Within SevenNet-0 (machine-learned potential), MnP-type rhodium monogermanide is found to have an atomic volume of 15.4 Å3/atom. Measurements on RhGe (Pnma) find a volume of 15.01 Å³/atom (diffraction).
the Ag-In-Sn compound Ag2InSn [No. 13] (2/2 superlattice) was studied in PBEsol, where its atomic volume equals 20.6 Å3/atom.
Within PBE, Hg2SSe [P3m1] is found to have an atomic volume of 29.1 Å3/atom.
Within PET-OMat-S (machine-learned potential), cubic CsSnCl3 [Pm-3m] is found to have an atomic volume of 35.8 Å3/atom. Experiment gives it a volume of 33.35 Å³/atom (diffraction).
WMoTe2Se2 [No. 156] (1/1 superlattice) was studied in LDA, where its atomic volume equals 21.7 Å3/atom.
Within MACE-MPA-0 (machine-learned potential), Sc2CdHgIn2C4 [P-4m2] (1 + 1 superlattice) is found to have an atomic volume of 17.6 Å3/atom.
Within PBEsol, Ni2Co2SiGe3 [No. 1] (2/2 superlattice) is found to have an atomic volume of 12.6 Å3/atom.
Within PBEsol, WGeSi [No. 107] is found to have an atomic volume of 14.1 Å3/atom.
LaNi2Ge2 [I4/mmm] was studied in vdW-DF-C09, where its atomic volume equals 17.1 Å3/atom.
Within vdW-DF2, TiHfSiGe [No. 47] (1/1 superlattice) (remark: doubtful: it relaxed to a cell whose proportions differ from the given one's by over 8%) is found to have an atomic volume of 18.5 Å3/atom.
Within AM05, SnCsClBr2 [No. 47] is found to have an atomic volume of 36.9 Å3/atom.
ZnPbCdMgTe4 [No. 8] (2/2 superlattice) was studied in PET-OMat-S (machine-learned potential), where its atomic volume equals 35.4 Å3/atom.
the Au-Pd-In-Sn compound Au2Pd2In3Sn [No. 25] was studied in PBE, where its atomic volume equals 20.6 Å3/atom.
gold nickel palladium germanide (AuNiPdGe) [No. 156] was studied in PET-OMat-S (machine-learned potential), where its atomic volume equals 15.4 Å3/atom.
calcium lead chloride (CaPbCl4) [No. 166] (1/1 superlattice) was studied in PBEsol, where its atomic volume equals 25.9 Å3/atom.
tantalum tungsten carbide (TaWC2) [No. 156] was studied in LDA, where its atomic volume equals 13.0 Å3/atom.